First-principles data

| formula | space group | functional | remark | magnetic moment [Bohr magnetons per atom] | lab value |
|---|---|---|---|---|---|
| Ru2GdSi2 | I4/mmm | r²SCAN | - | 1.4 | saturation moment per atom = 1.4 μB (ThCr2Si2-type tetragonal, forced ferromagnetic, single crystal, 5 K, magnetization) |
| HgZn2F6 | Pnnm | r²SCAN | - | 0.0 | - |
| Tl2SrCr2O8 | R-3m | r²SCAN | - | 0.0 | - |
| Na3SbTe4 | I-43m | r2SCAN+rVV10 | - | 0.0 | - |
| HgK2GeS4 | I-42m | HSEsol | - | 0.0 | - |
| Cu2La4O4Se3 | Amm2 | r2SCAN+rVV10 | - | 0.0 | - |
| NaSiBO4 | Pc | GGA-PBE | - | 0.0 | - |
| Mg2Gd3Na3S8 | C2 | GGA-PBE | - | 0.4 | - |
| CsNbCl6 | R-3m | r2SCAN+rVV10 | - | 0.0 | - |
| Gd2ScH3S3 | P-6m2 | r²SCAN | - | 0.0 | - |
| NiGaO5P | C2/c | r²SCAN | - | 0.0 | - |
| Y5Pd4 | P-1 | r²SCAN | - | 0.0 | - |
| U5O13 | Pbam | r2SCAN+U | - | 0.0 | - |
| Al2Be15Si2C11 | P3m1 | r²SCAN | - | 0.0 | - |
| TlK2I | R-3m | HSE06 | - | 0.0 | - |
| FeNa4O2F3 | P21/m | r2SCAN+U | the magnetic order is undecided | 0.5 | - |
| GeSb2O6 | P312 | r2SCAN+D4 | - | 0.0 | - |
| Ni3Zn | I4/mmm | r²SCAN | - | 0.3 | - |
| KLiZn2P2 | P-3m1 | GGA-PBE | - | 0.0 | - |
| LaLiTe2 | Fm-3m | GGA-PBE | - | 0.0 | - |
| CrCuSrF7 | Imma | r²SCAN | - | 0.0 | - |
| rhombohedral SnTe | - | r2SCAN+rVV10 | - | 0.0 | - |
| Mo2CrCsO8 | P-3m1 | r²SCAN | - | 0.0 | - |
| SnNi4Co | F-43m | r²SCAN | - | 0.6 | - |